{"compound": "Sc2TeS", "space_group": "R-3m", "method": "PET-OMat-S (machine-learned potential)", "energy of formation [eV per atom]": -1.51}
{"compound": "CaBi2S4", "space_group": "R-3m", "method": "HSE06+D3(BJ)", "energy of formation [eV per atom]": -1.04}
{"compound": "In3Ga5Se5S3", "space_group": "P3m1", "system": "+0.75% biaxial strain in the (0001) plane", "method": "r²SCAN+D3(BJ)", "hole mass (harmonic mean over directions) [m_e]": 0.359, "energy relative to the unstrained cell [meV/atom]": 0.916, "mean in-plane stress, positive in tension [GPa]": 0.838}
{"compound": "Hf2Ta3Al6", "space_group": "Cmmm", "method": "DFT-r2SCAN", "density [g/cm³]": 9.371, "mean distance to the nearest neighbour [Å]": 2.669, "lattice constant a [Å]": 4.339, "lattice constant b [Å]": 28.79, "lattice constant c [Å]": 3.012, "mean distance from the Hf site to its 13 nearest neighbours [Å]": 2.972}
{"compound": "C7H5NS5", "space_group": "P-1", "system": "-1% uniaxial strain along [100]", "method": "r²SCAN+D4", "remark": "doubtful", "hole mass (harmonic mean over directions) [m_e]": 1.708}
{"compound": "21R-SiC", "system": "at 6 GPa", "experimental value": "SiC (phase not stated) at ambient pressure: hole mass = 1 m_e (mean value)", "method": "revTPSS", "hole mass (harmonic mean over directions) [m_e]": 0.633}
{"compound": "NaScTe2", "space_group": "R-3m", "system": "on the lattice of NaLuTe2", "experimental value": "unstrained NaScTe2 (R-3m): band gap = 1.2 eV (powder, optical absorption)", "method": "DFT-HSE06", "calculated band gap [eV]": 1.72}
{"compound": "RuCo2NiSi2", "space_group": "P3m1", "method": "DFT-r2SCAN", "remark": "doubtful", "volume [Å³ per atom]": 11.2}
{"compound": "C2H3P", "space_group": "Cmc21", "system": "at 3 GPa", "method": "vdW-DF-C09", "lowest optical phonon at the zone centre (negative if imaginary) [cm⁻¹]": 103.1}
{"compound": "CaNbVO6", "space_group": "P-1", "system": "P-1 order with 67% unlike pairs", "method": "MACE-MPA-0 (machine-learned potential)", "shear modulus (Hill average) [GPa]": 45.58, "Young's modulus (Hill average) [GPa]": 115.8, "highest zone-centre vibration of the computed cell [cm⁻¹]": 862.8, "energy relative to the Cm order [meV/atom]": -6.515, "Poisson's ratio (Hill average)": 0.270, "longitudinal speed of sound in a polycrystal [km/s]": 6.167}
{"compound": "Hf3ZrC2Te2", "space_group": "P3m1", "method": "DFT (LDA)", "density of states within about 0.2 eV of the Fermi level [states/eV per atom]": 0.234}
{"compound": "Mg4SSe3", "space_group": "Amm2", "system": "+3.6% biaxial strain in the (001) plane", "method": "PET-OMAD-S (machine-learned potential)", "energy relative to the unstrained cell [meV/atom]": 7.077, "mean in-plane stress, positive in tension [GPa]": 1.347}
{"compound": "Fe3Ir2PdNi6", "space_group": "Pmm2", "method": "DFT-r2SCAN", "calculated band gap [eV]": 0.00}
{"compound": "Sr2ZrSnO6", "space_group": "Pmm2", "method": "r²SCAN+rVV10", "remark": "doubtful", "hole mass (harmonic mean over directions) [m_e]": 1.198}
{"compound": "NiVO4", "space_group": "P2/c", "system": "at 3 GPa", "method": "DFT-r2SCAN", "density of states within about 0.4 eV of the Fermi level [states/eV per atom]": 0.292, "spin polarisation near the Fermi level [%]": 82.48, "largest spin moment on one atom [μB]": 0.904}
{"compound": "SnHg3Se4", "space_group": "I-42m", "method": "DFT-PBEsol", "remark": "doubtful: the gap is so narrow that the bands may be crossed or inverted", "calculated smallest direct gap [eV]": 0.994}